orthorhombic CoPt₂Ni [Pmmm, orthorhombic] by GGA-PBEsol -> longest distance from Ni to its first shell of neighbours 2.668 Å
monoclinic ZrSe₂ [P2₁/c, monoclinic] by HSE03 -> theoretical band gap 0.82 eV; vs expt.: ZrSe2 (1T, P-3m1): band gap = 1.2 eV
cubic TiAs [Fm-3m, cubic] by PET-MAD-S 1.6 (machine-learned potential) -> bulk modulus 110 GPa
orthorhombic Ga₂AlAs₃ [Imm2, orthorhombic], +0.8% biaxial strain in the (001) plane by CHGNet 0.3.0 (machine-learned potential) -> volume 23.7 Å³/atom
monoclinic HfZrTi₂O₈ [Cm, monoclinic], -3% uniaxial strain along [010] by r2SCAN meta-GGA -> static permittivity 17.7
hexagonal Ba₂Hf₂P₃I₃ [P-6m2, hexagonal] by MS2 -> density of states within about 0.2 eV of the Fermi level 0.217 states/eV per atom
hexagonal NbP [P-6m2, hexagonal], -2.25% biaxial strain in the (10-10) plane by r2SCAN meta-GGA (remark: without LO-TO splitting) -> top optical phonon 388 cm-1; vs expt.: unstrained NbP (non-centrosymmetric body-centred tetragonal (NbAs type), I41md): highest zone-centre phonon = 389.2 cm⁻¹ (single crystal, 300 K, polarized micro-Raman)
orthorhombic RbNa₅S₆ [Amm2, orthorhombic] by HSE06@PBE -> theoretical smallest direct gap 2.845 eV
tetragonal PbAgOF [P4/nmm, tetragonal] by GGA-PBE -> density 9.066 g/cm³, mean distance to the nearest neighbour 2.516 Å, lattice constant a 3.848 Å, lattice constant c 8.660 Å, mean distance from the Ag site to its 4 nearest neighbours 2.520 Å
orthorhombic RhIr₃O₈ [Cmmm, orthorhombic], +1.12% shear strain between [001] and [010] by GGA-PBEsol -> mean distance to the nearest neighbour 1.954 Å, shortest distance from Rh to its first shell of neighbours 1.964 Å, longest distance from Rh to its first shell of neighbours 1.989 Å
monoclinic Mg₂CdZnO₄ [Pm, monoclinic], -1.6% biaxial strain in the (001) plane by MACE-MPA-0 (machine-learned potential) -> energy relative to the unstrained cell 3.065 meV/atom, mean in-plane stress, positive in tension -2.325 GPa
hexagonal GaAlNP [P-6m2, hexagonal] by SevenNet-0 (machine-learned potential) -> energy of formation -0.11 eV/atom
cubic GeTe [Fm-3m, cubic] by r2SCAN meta-GGA (remark: doubtful: it includes the strain energy of another functional's geometry) -> energy of formation 0.01 eV/atom; vs expt.: GeTe (R3m): formation enthalpy = -33.4 kJ/mol, or -0.173 eV/atom (298 K)
Li2SbBiO6 [R3] by r2SCAN+rVV10 -> mean electron mass 0.48 m_e
hexagonal SnGe₂ [P6/mmm, hexagonal] by GGA-PBE -> energy of formation 0.25 eV/atom
rhombohedral Pb₄As₂S₅Te₂ [R-3m, rhombohedral], on the lattice of Pb4Sb2S5Te2 by HSE06 hybrid DFT -> theoretical band gap 0.68 eV